Simulation summary

- cubic Al2MnTc (space group Fm-3m): DFT-r2SCAN bulk elastic modulus 161 GPa
- hexagonal SbSnTi2 (space group P-6m2): DFT-r2SCAN bulk elastic modulus 93 GPa
- Hf3Pt (space group Pm-3n): DFT-PBE bulk elastic modulus 143 GPa
- tetragonal Bi3Li5SrYb (space group I4mm): r2SCAN+rVV10 bulk elastic modulus 34 GPa
- orthorhombic AsAuSiTe (space group I2_12_12_1): r2SCAN+rVV10 bulk elastic modulus 68 GPa
- tetragonal lead bismuth oxybromide (space group P4/mmm): r2SCAN+rVV10 bulk elastic modulus 57 GPa; vs measured: PbBiO2Br (tetragonal Sillen X, I4/mmm): bulk modulus 53 GPa (powder, 300 K, high-pressure synchrotron XRD)
- hexagonal IrThZn (space group P-62m): DFT-r2SCAN bulk elastic modulus 133 GPa
- Ti7In (space group P-6m2): DFT-r2SCAN bulk elastic modulus 116 GPa
- Pt2Ga (space group Pnma): DFT-PBE bulk elastic modulus 196 GPa
- hexagonal BNi3W2 (space group P6_3/mmc), nonmagnetic calculation: DFT-r2SCAN bulk elastic modulus 309 GPa
- C14 ErMg2: DFT-PBE bulk elastic modulus 44 GPa
- hexagonal AsCaCu (space group P6_3/mmc): DFT-r2SCAN bulk elastic modulus 71 GPa